DFT results

ordered Ga0.6Al0.4As (100) surface (Imm2, no. 44), film thickness 4.1 Å by DFT-LDA => ionization potential 5.47 eV
trigonal K2GeF6 (10-10) surface, film thickness 19.5 Å by DFT-LDA => ionization potential 7.68 eV
GaAlO3 (0001) surface (R-3, no. 148), film thickness 8.8 Å by HSE06@PBE => ionization potential 7.95 eV
Y3In2N5 (11-20) surface (R-3m, no. 166), film thickness 6.9 Å by DFT-LDA => ionization potential 3.98 eV
MgHgZn3S5 (R3m), (11-20) surface, 7.8 Å film by PBE+D3 => ionization potential 5.94 eV
α-GeSe (Pnma, no. 62), two-dimensional crystal, 2L by DFT (r2SCAN) => ionization potential 4.69 eV; vs experimental value: GeSe (orthorhombic layered, Pnma): ionisation energy = 5.48 eV (XPS)
zincblende Si0.5Ge0.5 (110) surface, d_slab = 3.9 Å, hydrogen termination by DFT (PBEsol) => ionization potential 4.97 eV
Ga2BAs3 (11-20) surface (P3m1, no. 156), film thickness 7.7 Å by PBE+D3(BJ) => ionization potential 4.98 eV
ZnO (P42/mnm), (110) surface, 17.6 Å film by DFT (r2SCAN) => ionization potential 6.04 eV; vs experimental value: ZnO (P63mc): ionisation energy = 7.82 eV (photothreshold)
Al5PAs4 (R3m), (11-20) surface, 6.0 Å film by rev-vdW-DF2 => ionization potential 5.56 eV
alpha-GeS, two-dimensional crystal, 3L by rVV10 => ionization potential 5.12 eV; vs experimental value: GeS (orthorhombic layered, Pnma): ionisation energy = 5.74 eV (XPS)
PtS2, neutral sulfur-on-platinum antisite defect in a sheet, 36-site supercell by LAK => ionization potential 5.82 eV
Na2BiSbO4 (100) surface (C2, no. 5), film thickness 8.8 Å by DFT (PBE) => ionization potential 5.57 eV
InAlAsP (11-20) surface (P3m1, no. 156), film thickness 6.2 Å by DFT (PBE) => ionization potential 5.45 eV
Sn2Pt2Se3S5, two-dimensional crystal by DFT (PBE) (remark: doubtful) => ionization potential 5.69 eV
GaAlNP (11-20) surface (P3m1, no. 156), film thickness 8.6 Å by hybrid DFT (HSE06) => ionization potential 5.30 eV